r2SCAN predicts that Pb19Ti6RuO14I36 (P3) has a density of 5.49 g/cm³, an energy above competing phases of 51 meV/atom and a cohesive energy of 3.62 eV/atom.
r2SCAN predicts that MnGa (R-3m) has a formation energy of -0.2 eV per atom.
r2SCAN predicts that Fe6GaSb3 (P63/m) has a bulk modulus of 76 GPa.
r2SCAN predicts that LaSc2S4 (Cmcm) has a net magnetic moment of 0.0 μB per atom.
HSE06 gives Sr2PrSbO6 (P21/c) (remark: 4f levels left out) a calculated least direct gap of 5.66 eV.
r2SCAN gives a (101) slab of VNi2Be (P4/mmm) (no spin) a work function of 4.7 eV.
r2SCAN gives a (100) slab of AgCdAsS3 (P4322) a surface energy of 0.3 J/m².
HSE06, intrinsic part, bands filled at 300 K gives VO(AsO4) (P4/n) a spin Hall conductivity in HSE06 of 1 ħ/e S/cm and a spin Hall conductivity in HSE06 with the spin along its own flow of 0 ħ/e S/cm.
PBEsol predicts that La3AuN (Cmcm) has a density of 8.51 g/cm³, an energy above competing phases of 37 meV/atom and a states at Fermi level of 1.03 per eV per atom.
r2SCAN+U+rVV10 predicts that a (010) slab of CuTcO4 (Pna21) (remark: perhaps lowered by a distortion) has a surface energy of 0.4 J/m².
r2SCAN predicts that Zn2AlAsSe2 (Imm2) has a binding energy of a hydrogen-like donor of 19.0 meV, an orbital radius of a hydrogen-like donor of 38.0 Å and a static permittivity that screens a point charge of 10.0.
r2SCAN+rVV10 gives BaTaO3 (Pm-3m) a density of 8.95 g/cm³, an energy above competing phases of 30 meV/atom, a cohesive energy of 7.04 eV/atom and a states at Fermi level of 0.23 per eV per atom.
r2SCAN gives Y2Be2SiO7 (P21) a volume of 11 Å³ per atom. As measured, Y2Be2SiO7 (P-421m) has a volume of 10.50 Å³/atom (diffraction).
r2SCAN gives NaAlGeO4 (I-4) a volume of 14 Å³ per atom.
r2SCAN predicts that Hf8W8C16H (P-6m2) (no spin) has a formation energy of -0.5 eV per atom.
r2SCAN+rVV10 predicts that Nd4As3Se (I4/mmm) has a formation energy of -1.9 eV per atom.
r2SCAN predicts that Ti3VReNiO (I41md) has a volume of 13 Å³ per atom.
r2SCAN predicts that a (101) slab of MnP-type MoAs has a surface energy of 1.1 J/m².
r2SCAN+rVV10 predicts that HgZn3Si21P3 (P-3m1) has a density of 3.16 g/cm³, an energy above competing phases of 35 meV/atom and a cohesive energy of 4.25 eV/atom.
r2SCAN gives Tm2Fe2Br (P63/mmc) a formation energy of -0.6 eV per atom.
r2SCAN+rVV10 gives a (001) slab of Si2O(BO3)2 (Cm) (remark: may be polar) a surface energy of 2.2 J/m².
r2SCAN predicts that a (01-12) slab of Nd3YAl4O12 (R-3c) has a surface energy of 1.6 J/m².
r2SCAN predicts that Ru3Al2Te (P4/nmm) (remark: the magnetic order is undecided) has a net magnetic moment of 0.2 μB per atom.
r2SCAN predicts that the (10-1) surface of La4RhSn4 (C2/m) has a work function of 2.9 eV.